| compound | space group | system | method | remark | result | experimental value |
|---|---|---|---|---|---|---|
| CuMo2SbO8 | C2/c | electrons | HSE06 + spin-orbit coupling | - | S (600 K, doping 1e+18 cm⁻³) -742 μV K⁻¹; S (600 K, doping 1e+19 cm⁻³) -543 μV K⁻¹; S (600 K, doping 1e+20 cm⁻³) -346 μV K⁻¹; S (600 K, doping 1e+21 cm⁻³) -159 μV K⁻¹ | - |
| KFeBr3 | Pnma, No. 62 | temp. 300 K | r2SCAN+U+rVV10 | - | 100 × F_cubic/F_harmonic at classical thermal displacements 25; percent 4-phonon contribution to τ⁻¹ of heat-carrying phonons 10; off-diagonal contribution to lattice thermal conductivity in percent 21 | - |
| Mn2TiS6 | P-3m1, No. 164 | - | r2SCAN+rVV10 | has imaginary modes | softest phonon mode frequency (negative if unstable) -33 cm^-1 | - |
| Ba5V3O12F | P63/m, No. 176 | - | r2SCAN meta-GGA | - | shortest V–O bond length 1.71 Å; shortest Ba–F bond length 2.59 Å; shortest Ba–O bond length 2.66 Å | - |
| SrYO(BO3) | Pnma, No. 62 | - | r2SCAN meta-GGA | - | highest phonon frequency ω_max 1347 cm^-1; frequency of the highest longitudinal optical (LO) mode at the Γ point 1347 cm^-1; average phonon wavenumber 431 cm^-1; θ_D (from mean phonon frequency) 827 K; max. phononic bandgap width 259 cm^-1; zero-point energy 80.2 meV/atom | - |
| MgCoCr4O8 | I-4m2, No. 119 | temp. 300 K | r2SCAN+U | - | 100 × F_cubic/F_harmonic at classical thermal displacements 15; percent 4-phonon contribution to τ⁻¹ of heat-carrying phonons 3; off-diagonal contribution to lattice thermal conductivity in percent 0.00 | - |
| Na3Y3(BO3)4 | P63mc, No. 186 | - | r2SCAN meta-GGA | - | highest phonon frequency ω_max 1409 cm^-1; frequency of the highest longitudinal optical (LO) mode at the Γ point 1409 cm^-1; average phonon wavenumber 472 cm^-1; θ_D (from mean phonon frequency) 906 K; max. phononic bandgap width 242 cm^-1; zero-point energy 87.9 meV/atom | - |
| rock-salt holmium arsenide | - | holes | HSE06 hybrid DFT | - | max. power factor/τ (T = 300 K) 1.8 ×10¹⁰ W/(m K² s); max. power factor/τ (T = 600 K) 5.6 ×10¹⁰ W/(m K² s); max. power factor/τ (T = 900 K) 10 ×10¹⁰ W/(m K² s) | - |
| NaAuF4 | I4/mcm | at 300 K | r2SCAN meta-GGA | - | ω at 50% κ_ph accumulation (100 nm grains) 48 cm^-1; ω at 90% κ_ph accumulation (100 nm grains) 249 cm^-1 | - |
| CaCuTeO5 | C2/c, No. 15 | - | r2SCAN meta-GGA | has imaginary modes; without LO-TO splitting | highest optical phonon frequency at Γ 772 cm^-1 | - |
| alpha-cristobalite silica | - | - | r2SCAN meta-GGA | - | optical permittivity ε_opt 2.20; ionic contribution to the dielectric constant 1.72; refractive index (RI) 1.48; birefringence Δn 0.004; sub-bandgap reflectance 0.038; α_el 2.93 Å³ per formula unit | electronic permittivity 2.21 (in the basal plane), refractive index 1.49 (cristobalite, at 589 nm, average index), size of the birefringence 0.003 (α-cristobalite, at 589 nm, approximate value) |
| wolframite-type manganese molybdate | - | - | r2SCAN+U | without LO-TO splitting | highest optical phonon frequency at Γ 831 cm^-1 | MnMoO4 (C2/m): highest zone-centre phonon 944 cm⁻¹ (powder, Raman spectroscopy) |
| Sr2AgCuO4 | P4/mmm, No. 123 | - | r2SCAN meta-GGA | - | Ag-projected ⟨ω_ph⟩ 141 cm^-1; Sr-projected ⟨ω_ph⟩ 137 cm^-1; Cu-projected ⟨ω_ph⟩ 235 cm^-1; O-projected ⟨ω_ph⟩ 329 cm^-1 | - |
| ordered Hf0.5Zr0.5O2 | P21, No. 4 | - | r2SCAN meta-GGA | signs depend on the cell's orientation | piezoelectric stress coefficient e14 0.01 C/m2; piezoelectric stress coefficient e16 0.69 C/m2; piezoelectric stress coefficient e21 -1.67 C/m2; piezoelectric stress coefficient e22 -1.39 C/m2; piezoelectric stress coefficient e23 -1.87 C/m2; piezoelectric stress coefficient e25 0.07 C/m2 | - |
| MgZn2Se3 | Cc, No. 9 | temp. 600 K | r2SCAN meta-GGA | - | upper cut-off frequency enclosing 50% of the integrated spectral thermal conductivity κ(ω) 39 cm^-1; upper cut-off frequency enclosing 90% of the integrated spectral thermal conductivity κ(ω) 90 cm^-1 | - |
| ordered MgSiAs1.5P0.5 | C2, No. 5 | - | r2SCAN meta-GGA | - | maximum thickness-shear electromechanical coupling coefficient k² 0.8 %; maximum effective transverse piezoelectric coefficient e_31,f 0.21 C/m2; maximum thin-film energy harvesting figure of merit 0.5 GPa | - |